formula; space group; case; method; remark; result; measured
tetragonal strontium molybdate; -; temperature: 300; r²SCAN+U; -; "lattice thermal conductivity along the most conductive direction at 300 K (BTE, r2SCAN+U) 3.87 W m-1 K-1; average κ_L at 300 K without isotope scattering (r2SCAN+U, phonon BTE) 3.74 W m-1 K-1; 4-phonon to total scattering rate ratio τ_4ph⁻¹/τ_tot⁻¹ for heat-carrying modes (phonon BTE, r2SCAN+U, 300 K) 7.8 %; Λ_50 (r2SCAN+U phonon BTE, 300 K) 16.4 nm; lattice thermal conductivity along the a axis at 300 K from the Boltzmann transport equation with r2SCAN+U 3.87 W m-1 K-1; b-axis lattice thermal conductivity κ_l at T = 300 K from Boltzmann transport theory at the r²SCAN+U level 3.87 W m-1 K-1"; thermal conductivity 4.2 W/(m K) (in the basal plane, 300 K)
Mn2Sn3O8; P63mc; temperature: 300; r²SCAN+U; without scattering by spins; "lattice thermal conductivity along the most conductive direction at 300 K (BTE, r2SCAN+U) 10.21 W m-1 K-1; average κ_L at 300 K without isotope scattering (r2SCAN+U, phonon BTE) 8.64 W m-1 K-1; lattice thermal conductivity along the a axis at 300 K from the Boltzmann transport equation with r2SCAN+U 10.21 W m-1 K-1; b-axis lattice thermal conductivity κ_l at T = 300 K from Boltzmann transport theory at the r²SCAN+U level 10.21 W m-1 K-1; κ_ph ∥ c (300 K, BTE, r2SCAN with Hubbard U) 5.13 W m-1 K-1"; -
triclinic Gd3CuO6 (gadolinium copper oxide); #2; temperature: 300; r²SCAN+U; without scattering by spins; "lattice thermal conductivity along the most conductive direction at 300 K (BTE, r2SCAN+U) 4.10 W m-1 K-1; average κ_L at 300 K without isotope scattering (r2SCAN+U, phonon BTE) 3.70 W m-1 K-1; lattice thermal conductivity along the a axis at 300 K from the Boltzmann transport equation with r2SCAN+U 4.07 W m-1 K-1; b-axis lattice thermal conductivity κ_l at T = 300 K from Boltzmann transport theory at the r²SCAN+U level 3.74 W m-1 K-1; κ_ph ∥ c (300 K, BTE, r2SCAN with Hubbard U) 3.30 W m-1 K-1"; -
orthorhombic LaMoO3 (lanthanum molybdenum oxide); #62; temperature: 300; r²SCAN+U; without scattering by spins; "lattice thermal conductivity along the most conductive direction at 300 K (BTE, r2SCAN+U) 5.38 W m-1 K-1; average κ_L at 300 K without isotope scattering (r2SCAN+U, phonon BTE) 5.24 W m-1 K-1; lattice thermal conductivity along the a axis at 300 K from the Boltzmann transport equation with r2SCAN+U 5.25 W m-1 K-1; b-axis lattice thermal conductivity κ_l at T = 300 K from Boltzmann transport theory at the r²SCAN+U level 4.93 W m-1 K-1; κ_ph ∥ c (300 K, BTE, r2SCAN with Hubbard U) 5.38 W m-1 K-1"; -
trigonal BiNiIO6; #149; temperature: 300; r²SCAN+U; without scattering by spins; "lattice thermal conductivity along the most conductive direction at 300 K (BTE, r2SCAN+U) 5.13 W m-1 K-1; average κ_L at 300 K without isotope scattering (r2SCAN+U, phonon BTE) 5.05 W m-1 K-1; lattice thermal conductivity along the a axis at 300 K from the Boltzmann transport equation with r2SCAN+U 5.13 W m-1 K-1; b-axis lattice thermal conductivity κ_l at T = 300 K from Boltzmann transport theory at the r²SCAN+U level 5.13 W m-1 K-1; κ_ph ∥ c (300 K, BTE, r2SCAN with Hubbard U) 4.83 W m-1 K-1"; -
orthorhombic Ti3GeO8; #65; temperature: 300; r²SCAN+U+rVV10; -; "lattice thermal conductivity along the most conductive direction at 300 K (BTE, r2SCAN+U) 9.94 W m-1 K-1; average κ_L at 300 K without isotope scattering (r2SCAN+U, phonon BTE) 8.55 W m-1 K-1; 4-phonon to total scattering rate ratio τ_4ph⁻¹/τ_tot⁻¹ for heat-carrying modes (phonon BTE, r2SCAN+U, 300 K) 13.4 %; Λ_50 (r2SCAN+U phonon BTE, 300 K) 8.3 nm; lattice thermal conductivity along the a axis at 300 K from the Boltzmann transport equation with r2SCAN+U 6.99 W m-1 K-1; b-axis lattice thermal conductivity κ_l at T = 300 K from Boltzmann transport theory at the r²SCAN+U level 9.94 W m-1 K-1"; -
orthorhombic rhodium tribromide (RhBr3); #62; -; r²SCAN+U+rVV10; -; lattice thermal conductivity along the most conductive direction at 300 K (BTE, r2SCAN+U) 14.43 W m-1 K-1; -
orthorhombic Ni4SnGeO8; #71; temperature: 300; r²SCAN+U; without scattering by spins; "lattice thermal conductivity along the most conductive direction at 300 K (BTE, r2SCAN+U) 14.56 W m-1 K-1; average κ_L at 300 K without isotope scattering (r2SCAN+U, phonon BTE) 10.64 W m-1 K-1; lattice thermal conductivity along the a axis at 300 K from the Boltzmann transport equation with r2SCAN+U 14.56 W m-1 K-1; b-axis lattice thermal conductivity κ_l at T = 300 K from Boltzmann transport theory at the r²SCAN+U level 8.07 W m-1 K-1; κ_ph ∥ c (300 K, BTE, r2SCAN with Hubbard U) 8.71 W m-1 K-1"; -
α-iron(III) oxide; -; temperature: 300; r²SCAN+U; without scattering by spins; "lattice thermal conductivity along the most conductive direction at 300 K (BTE, r2SCAN+U) 15.27 W m-1 K-1; average κ_L at 300 K without isotope scattering (r2SCAN+U, phonon BTE) 14.64 W m-1 K-1; lattice thermal conductivity along the a axis at 300 K from the Boltzmann transport equation with r2SCAN+U 14.26 W m-1 K-1; b-axis lattice thermal conductivity κ_l at T = 300 K from Boltzmann transport theory at the r²SCAN+U level 14.26 W m-1 K-1; κ_ph ∥ c (300 K, BTE, r2SCAN with Hubbard U) 15.27 W m-1 K-1"; thermal conductivity 14.7 W/(m K) (hematite, in the basal plane, 298 K), thermal conductivity 12.1 W/(m K) (haematite, single crystal, along c, 298 K)
M'-lutetium tantalate; -; temperature: 300; r²SCAN+U; -; "lattice thermal conductivity along the most conductive direction at 300 K (BTE, r2SCAN+U) 6.08 W m-1 K-1; average κ_L at 300 K without isotope scattering (r2SCAN+U, phonon BTE) 4.80 W m-1 K-1; 4-phonon to total scattering rate ratio τ_4ph⁻¹/τ_tot⁻¹ for heat-carrying modes (phonon BTE, r2SCAN+U, 300 K) 8.5 %; Λ_50 (r2SCAN+U phonon BTE, 300 K) 12.3 nm; lattice thermal conductivity along the a axis at 300 K from the Boltzmann transport equation with r2SCAN+U 5.49 W m-1 K-1; b-axis lattice thermal conductivity κ_l at T = 300 K from Boltzmann transport theory at the r²SCAN+U level 3.02 W m-1 K-1"; -
rhombohedral MnZrO3 (manganese zirconium oxide); #148; temperature: 300; r²SCAN+U; without scattering by spins; "lattice thermal conductivity along the most conductive direction at 300 K (BTE, r2SCAN+U) 6.78 W m-1 K-1; average κ_L at 300 K without isotope scattering (r2SCAN+U, phonon BTE) 6.47 W m-1 K-1; lattice thermal conductivity along the a axis at 300 K from the Boltzmann transport equation with r2SCAN+U 6.78 W m-1 K-1; b-axis lattice thermal conductivity κ_l at T = 300 K from Boltzmann transport theory at the r²SCAN+U level 6.78 W m-1 K-1; κ_ph ∥ c (300 K, BTE, r2SCAN with Hubbard U) 5.76 W m-1 K-1"; -
B-site ordered inverse spinel NFO; #91; temperature: 300; r²SCAN+U; without scattering by spins; "lattice thermal conductivity along the most conductive direction at 300 K (BTE, r2SCAN+U) 28.14 W m-1 K-1; average κ_L at 300 K without isotope scattering (r2SCAN+U, phonon BTE) 27.01 W m-1 K-1; lattice thermal conductivity along the a axis at 300 K from the Boltzmann transport equation with r2SCAN+U 26.10 W m-1 K-1; b-axis lattice thermal conductivity κ_l at T = 300 K from Boltzmann transport theory at the r²SCAN+U level 26.10 W m-1 K-1; κ_ph ∥ c (300 K, BTE, r2SCAN with Hubbard U) 28.14 W m-1 K-1"; "NiFe2O4 (Fd-3m): thermal conductivity 12.3 W/(m K) (polycrystal, 93.3% dense, 300 K, laser flash diffusivity); NiFe2O4 (inverse spinel, Fd-3m): thermal conductivity 3.8 W/(m K) (298 K, approximate value)"
monoclinic CaMn2SnO6 (calcium manganese tin oxide); #4; temperature: 300; r²SCAN+U; without scattering by spins; "lattice thermal conductivity along the most conductive direction at 300 K (BTE, r2SCAN+U) 4.24 W m-1 K-1; average κ_L at 300 K without isotope scattering (r2SCAN+U, phonon BTE) 4.10 W m-1 K-1; lattice thermal conductivity along the a axis at 300 K from the Boltzmann transport equation with r2SCAN+U 4.15 W m-1 K-1; b-axis lattice thermal conductivity κ_l at T = 300 K from Boltzmann transport theory at the r²SCAN+U level 4.10 W m-1 K-1; κ_ph ∥ c (300 K, BTE, r2SCAN with Hubbard U) 4.03 W m-1 K-1"; -
AlVSe2O8; P21/c; temperature: 300; r²SCAN+U+rVV10; -; "lattice thermal conductivity along the most conductive direction at 300 K (BTE, r2SCAN+U) 3.94 W m-1 K-1; average κ_L at 300 K without isotope scattering (r2SCAN+U, phonon BTE) 3.06 W m-1 K-1; 4-phonon to total scattering rate ratio τ_4ph⁻¹/τ_tot⁻¹ for heat-carrying modes (phonon BTE, r2SCAN+U, 300 K) 7.0 %; Λ_50 (r2SCAN+U phonon BTE, 300 K) 29.3 nm; lattice thermal conductivity along the a axis at 300 K from the Boltzmann transport equation with r2SCAN+U 2.25 W m-1 K-1; b-axis lattice thermal conductivity κ_l at T = 300 K from Boltzmann transport theory at the r²SCAN+U level 3.94 W m-1 K-1"; -
orthorhombic MnVO4 (manganese vanadium oxide); #63; temperature: 300; r²SCAN+U; without scattering by spins; "lattice thermal conductivity along the most conductive direction at 300 K (BTE, r2SCAN+U) 7.11 W m-1 K-1; average κ_L at 300 K without isotope scattering (r2SCAN+U, phonon BTE) 6.45 W m-1 K-1; lattice thermal conductivity along the a axis at 300 K from the Boltzmann transport equation with r2SCAN+U 7.11 W m-1 K-1; b-axis lattice thermal conductivity κ_l at T = 300 K from Boltzmann transport theory at the r²SCAN+U level 5.18 W m-1 K-1; κ_ph ∥ c (300 K, BTE, r2SCAN with Hubbard U) 7.03 W m-1 K-1"; -
MgV4O10; Amm2; temperature: 300; r²SCAN+U; without scattering by spins; "lattice thermal conductivity along the most conductive direction at 300 K (BTE, r2SCAN+U) 4.52 W m-1 K-1; b-axis lattice thermal conductivity κ_l at T = 300 K from Boltzmann transport theory at the r²SCAN+U level 4.52 W m-1 K-1"; -